{"formula": "trigonal LaYCu2S4", "sg": "P-3m1", "case": "under biaxial strain of -0.75% in the (11-20) plane", "xc": "DFT-HSE06", "calculated electronic band gap [eV]": 2.98}
{"formula": "TaAlB", "sg": "Cmcm", "case": "on the lattice of MoAlB", "xc": "DFT-PBEsol", "calculated electronic band gap [eV]": 0.00}
{"formula": "Rb2RuClBr5", "sg": "I4mm", "xc": "mBEEF", "remark": "doubtful: the cell isn't fully relaxed", "calculated electronic band gap [eV]": 0.23}
{"formula": "Na2Pd3Se4", "sg": "Fmmm", "xc": "DFT-HSE06", "calculated electronic band gap [eV]": 0.99}
{"formula": "hexagonal NbNi6Si", "sg": "P-6m2", "xc": "DFT-HSE06", "calculated electronic band gap [eV]": 0.00}
{"formula": "ZnSiN2", "sg": "R3m", "case": "at 5 GPa", "xc": "DSH", "calculated electronic band gap [eV]": 2.44}
{"formula": "monoclinic SnPt3S8", "sg": "C2/m", "case": "lattice parameters set to SnPt3Se8 values", "xc": "DFT (LDA)", "calculated electronic band gap [eV]": 0.73}
{"formula": "tetragonal LuAu4", "sg": "I4/mmm", "case": "lattice parameters set to LaAu4 values", "xc": "DFT-HSE06", "calculated electronic band gap [eV]": 0.00}
{"formula": "orthorhombic NbMoSi", "sg": "Ima2", "xc": "TM", "calculated electronic band gap [eV]": 0.00}
{"formula": "tetragonal CaAuGa6", "sg": "P4/mmm", "xc": "DFT-HSE06", "calculated electronic band gap [eV]": 0.00}
{"formula": "trigonal TiSn2S3Se3", "sg": "P3m1", "xc": "r2SCAN+SOC", "calculated electronic band gap [eV]": 0.40}
{"formula": "hexagonal ZnTe", "sg": "P63mc", "case": "shear strain of +1.8% between the [1-100] and [11-20] directions", "xc": "DD-r2SCANH", "calculated electronic band gap [eV]": 2.42, "experiment": "ZnTe (P63mc): band gap 2.3 eV (nanostructure, micro-photoluminescence of single nanowires at room temperature)"}
{"formula": "trigonal Nb3Co2Cu", "sg": "P-3m1", "xc": "DFT-HSE06", "calculated electronic band gap [eV]": 0.00}
{"formula": "tetragonal LaNi3Si", "sg": "P4mm", "case": "lattice parameters set to LaPd3Si values", "xc": "DFT-HSE06", "calculated electronic band gap [eV]": 0.00}
{"formula": "Ir2ZnGe", "sg": "P4/mmm", "xc": "HISS+SOC", "calculated electronic band gap [eV]": 0.00}
{"formula": "rhombohedral Ti3Te2Se", "sg": "R32", "case": "lattice parameters set to Zr3Te2Se values", "xc": "r2SCAN+SOC", "calculated electronic band gap [eV]": 0.00}
{"formula": "orthorhombic CoPdAgIn", "sg": "Pmmm", "xc": "DFT-PBEsol", "remark": "doubtful: it relaxed to a cell whose proportions differ from the given one's by over 8%", "calculated electronic band gap [eV]": 0.00}
{"formula": "orthorhombic Al4P2AsSb", "sg": "Amm2", "case": "under biaxial strain of -0.75% in the (001) plane", "xc": "M06-2X", "calculated electronic band gap [eV]": 3.18}
{"formula": "monoclinic SnGe3STe3", "sg": "Pm", "xc": "B3LYP", "remark": "doubtful", "calculated electronic band gap [eV]": 0.69}
{"formula": "CaIrGaAl", "sg": "R3m", "xc": "OFR2", "calculated electronic band gap [eV]": 0.00}
{"formula": "tetragonal K2MgCdAs2", "sg": "P-4m2", "xc": "DFT-HSE06", "calculated electronic band gap [eV]": 1.29}
{"formula": "cubic RuRhGa2", "sg": "Fm-3m", "xc": "HISS", "calculated electronic band gap [eV]": 0.00}
{"formula": "orthorhombic In4PAsSb2", "sg": "Pmm2", "xc": "r2SCANh", "calculated electronic band gap [eV]": 0.48}
{"formula": "tetragonal Na2LiInI4", "sg": "I4/mmm", "xc": "DFT-HSE06", "calculated electronic band gap [eV]": 2.22}